DFT results

- Ca2YCu2Si2Se (space group R-3m): DFT-r2SCAN magnetic moment per atom 0.00 μB/atom
- U2Mo2C3 (space group C2/m): DFT-PBEsol crystallographic density D_x 12.67 g/cm3, signed distance to the hull of all other phases (positive above) 65 meV/atom, N(E_F) 0.94 per eV per atom
- ilmenite TiSnO3: HSE06+D3 highest Γ-point phonon frequency without LO–TO splitting (HSE06) 730 cm^-1, HSE06 intensity of the strongest IR band as a share of the total IR intensity 34 %, IR intensity of the strongest mode (HSE06) 2679 km/mol per formula unit, ΣI_IR/V (all modes, HSE06) 106.43 km/mol per Å³ [expt.: highest zone-centre phonon = 706 cm⁻¹ (powder, 300 K, Raman)]
- Li3TlF6 (space group P31c), gap: G0W0: G0W0@r2SCAN calculated minimum direct G0W0 band gap without excitonic effects 6.95 eV
- KSrHfWO6 (space group F-43m): G0W0@r2SCAN Fermi-level band narrowing in r2SCAN-based single-shot GW 12 %, r2SCAN+G0W0 occupied QP bandwidth 0.53 eV, quasiparticle renormalization factor Z at E_F from G₀W₀ on top of r²SCAN 0.59
- Hf2ZrGeO8 (space group I-42m): DFT-r2SCAN static dielectric constant κ 23.3
- ordered Sn0.4Ge0.6Te0.6Se0.2S0.2 (space group R3m): r2SCAN+rVV10 average volume per atom 26.8 Å^3/atom
- Mn2Fe2AsSe2 (space group P4/nmm), (001) surface plane: DFT-r2SCAN vacuum work function 4.10 eV
- ordered Cd0.25Zn0.75Te (space group P-43m): HSEsol E_f -0.56 eV/atom
- Ba2CuTeO6 (space group C2/m): r2SCAN+U crystallographic density D_x 6.56 g/cm3, signed distance to the hull of all other phases (positive above) -20 meV/atom
- C10H17 (space group P-1): the Bethe-Salpeter equation (on r2SCAN's bands) E_b^BSE (lowest singlet exciton) 0.856 eV, energy separation from S_1 to the first bright excitonic state 0.000 meV, energy of the first non-dark singlet exciton relative to the lowest singlet 0.000 meV, total oscillator strength density of the lowest-lying bright exciton 4.19 per nm³, f_osc (first bright exciton, optimal polarization) 12.6 per nm³, exciton singlet–triplet splitting 2081.5 meV
- Au2TeI6 (space group C2/c): DFT-HSE06 calculated minimum direct energy gap 1.66 eV
- SrNi2As (strontium nickel arsenide) (space group R-3m): DFT-PBEsol E_f -0.49 eV/atom
- ZrO(SeO3) (space group P2_1/m): r2SCAN+D4 static dielectric constant κ 17.6
- indium antimonide (space group Pbam), (001) surface plane: r2SCAN+rVV10 surface energy σ 0.50 J/m2
- KLi4Mg2Bi2Sb (space group R3m), temperature: 600, bands: hse06, carriers: electrons, doping: 19: phonons at Γ and the response to a field (r2SCAN+rVV10) static dielectric constant ε_s (AMSET input) 17.1, effective polar optical phonon energy 24 meV
- Ba4PbZr2PoO12 (space group R3): r2SCANh calculated E_g (with SOC) 2.40 eV, crystallographic density D_x 7.20 g/cm3, signed distance to the hull of all other phases (positive above) 7 meV/atom
- Cs3Fe2AuAl2H12 (space group P-1), (120) surface plane, non-spin-polarized: r2SCAN+rVV10 surface energy σ 0.28 J/m2
- BiIn2Te4 (bismuth indium telluride) (space group I4/m): r2SCAN+rVV10 E_f -0.30 eV/atom
- pyrochlore gadolinium stannate: HSE06, on the structure from r2SCAN, of the electrons alone, at long wavelengths birefringence δ 0.000, refractive index (RI) 1.984
- Rb4Zn6Ga4SnSb12 (space group I-43m), temperature: 300: derived from AMSET without the carriers' screening of phonons (r2SCAN's bands fitted to HSE06's, with spin-orbit coupling), and from the phonons' Boltzmann equation (r2SCAN) dimensionless figure of merit at 600 K, optimized over hole concentration, with the phonon thermal conductivity scaled from 300 K 0.89
- CuAu-ordered copper aluminum disulfide: DFT-r2SCAN average volume per atom 18.3 Å^3/atom [expt.: CuAlS2 (I-42d): volume = 18.38 Å³/atom (diffraction)]
- chromium niobate (space group P-42_1m): PBEsol+U static dielectric constant κ 45.7 [expt.: CrNbO4 (P42/mnm): static permittivity = 22 (ceramic, at 4 GHz)]
- AgCuAl2Te4 (silver copper aluminum telluride) (space group I-4): a fit to the RPA's screening (on r2SCAN's bands) inverse screening length μ 1.17 Å⁻¹
- aluminum antimonide: DFT-HSE06 average volume per atom 29.4 Å^3/atom [expt.: volume = 28.86 Å³/atom (diffraction)]
- RuMo2Te4 (ruthenium molybdenum telluride) (space group P-1): r2SCAN+rVV10 modulus of elasticity in shear 27 GPa, Young's modulus E 67 GPa
- V4CrC4 (vanadium chromium carbide) (space group I4/m): DFT-r2SCAN crystallographic density D_x 5.66 g/cm3, signed distance to the hull of all other phases (positive above) -1 meV/atom, atomization energy per atom 6.39 eV/atom, N(E_F) 0.39 per eV per atom
- MnPdCu6 (space group Fm-3m), double counting: fixed, bands: r2scan, kelvin: 600: r2SCAN+DMFT at 600 K with a fixed double counting (remark: sensitive to the assumed scattering) paramagnetic PF (DMFT, 600 K) 35.8 μW/(cm K²)
- perovskite calcium ferrate(IV) (space group Pnma): DFT-r2SCAN (remark: the magnetic order is undecided) saturation magnetization 0.86 T, abs(P(E_F)) 2 %, lowest energy among non-FM spin configurations, referenced to FM 1 meV per magnetic atom
- antimony(V) sulfide (space group P2_1): at 0 K, r2SCAN+rVV10 largest clamped electro-optic coefficient 1.63 pm/V, largest n³r at constant strain 25.3 pm/V, maximum clamped electro-optic figure of merit n³r/ε (ε along the field) 3.07 pm/V
- Al2VS4 (aluminum vanadium sulfide) (space group R-3m): r2SCAN+rVV10 maximum local magnetic moment 2.29 μ_B, saturation magnetization 0.00 T, lowest energy among non-FM spin configurations, referenced to FM -119 meV per magnetic atom
- divanadium nitride (space group P4_2/mnm): DFT-r2SCAN ratio of the two largest principal plasma energies (smaller/larger) 1, flat-surface solar absorptance 38 %, T_vis (daylight, 10 nm thick film) 22 %, localised surface plasmon Q factor (−ε_1/ε_2) for 633 nm light 0.32, R(633 nm) 63 %, 633 nm reflectivity contrast between light polarizations 10 points